HfNb3Ru2Zn2 in I4mm
functional: r2SCAN+SOC
volume per atom: 16.3 A^3/atom

La4As in Pm-3m
functional: DFT-r2SCAN
volume per atom: 40.1 A^3/atom

CoCu5 in Cmmm
functional: vdW-DF2
N(E) within ~0.2 eV of E_F: 0.733 states/eV per atom
spin polarization around the Fermi energy: -58.83 %
maximum local spin moment: 1.393 Bohr magnetons

ordered BeSi0.5Ge0.5P1.5Sb0.5 in P1
functional: DFT-HSE06
highest phonon frequency at q = 0 for the cell used in the calculation: 593.1 cm^-1
ΔH_mix relative to Be2Ge2P3Sb (C2) and Be2Si2P3Sb (C2): 0.500 meV per atom

VRh in Cmmm, +3% biaxial strain in the (100) plane
functional: DFT-HSE06
volume per atom: 13.8 A^3/atom
measured: unstrained VRh (P4/mmm): volume 13.58 Å³/atom (diffraction)

ordered Si0.5Ge1.5N2O in P1
functional: r2SCAN+D3(BJ)-ATM
total (electronic + ionic) dielectric constant: 7.3

Hf5BN4 in I4/m, P = 3 GPa
functional: DFT-HSE06
N(E) within ~0.2 eV of E_F: 0.210 states/eV per atom

La3O4Br in P4/mmm
functional: MACE-MPA-0 (machine-learned potential)
volume per atom: 20.3 A^3/atom

RuSn2 in I4/mcm, +0.8% isotropic strain within the (100) plane
functional: DFT-HSE06
N(E) within ~0.2 eV of E_F: 0.460 states/eV per atom
E_strain: 1.961 meV per atom
average in-plane stress (σ_xx + σ_yy)/2 (tensile > 0): 2.074 GPa

ScCo2Ag in P4/mmm
functional: PBEsol+DMFT
largest lasting magnetic moment of any d shell in the paramagnetic regime: 0.697 Bohr magnetons
largest instantaneous d-shell moment m_inst: 1.506 Bohr magnetons
quasiparticle mass renormalisation: 2.228

ordered Ga0.6In0.4As0.8Sb0.2 in R3m
functional: DFT-PBEsol
remark: doubtful
c-axis lattice thermal conductivity at 300 K: 3.358 W m⁻¹ K⁻¹

Sr2PtZn in Amm2
functional: DFT-r2SCAN
volume per atom: 28.6 A^3/atom

ordered Zr0.5Hf0.5Ru in Fm-3m
functional: DFT-r2SCAN
formation energy from the elements: -0.80 eV atom⁻¹

lithium silicofluoride (Li2SiF6) in P-31m, at the lattice parameters of Li2TiF6
functional: DFT-PBEsol
calculated energy gap: 7.74 eV

Sr2Co6AlGa3 in P-6m2
functional: SevenNet-0 (machine-learned potential)
volume per atom: 16.0 A^3/atom

TiCo4Cu3 in I4/mmm
functional: DFT-r2SCAN
remark: doubtful
net spin moment: 0.72 Bohr magnetons per atom

ZnVF6 in P312, at the lattice parameters of ZnNbF6
functional: DFT-r2SCAN
average nearest-neighbour interatomic distance: 1.889 Å
mean distance d_avg of the 6 nearest atoms from the V site: 1.863 Å

WCu2 in I4/mmm, at the lattice parameters of TaCu2
functional: BEEF-vdW
remark: without LO-TO splitting
highest-frequency Γ mode without LO–TO splitting: 201 cm^-1

HfAu4 in I4/m
functional: MACE-MPA-0 (machine-learned potential)
remark: without LO-TO splitting
highest-frequency Γ mode without LO–TO splitting: 132 cm^-1

InGa2NAs2 in Imm2
functional: DFT-PBEsol
polycrystalline transverse sound velocity: 2.625 km s⁻¹
elastic Debye temperature θ_D: 322.0 K

KIrS2 in R3m
functional: DFT-HSE06
calculated energy gap: 2.32 eV

Co2NbSi3 in P-4m2
functional: DFT-HSE06
N(E) within ~0.2 eV of E_F: 0.285 states/eV per atom
G_VRH: 88.55 GPa
modulus of elasticity (Hill average): 231.2 GPa
C11: 298.0 GPa
C12: 162.8 GPa
C13: 130.5 GPa

NaAgS in Cmme
functional: DFT-PBEsol
volume per atom: 23.5 A^3/atom

In3VSe4 in I-43m
functional: TM
volume per atom: 26.4 A^3/atom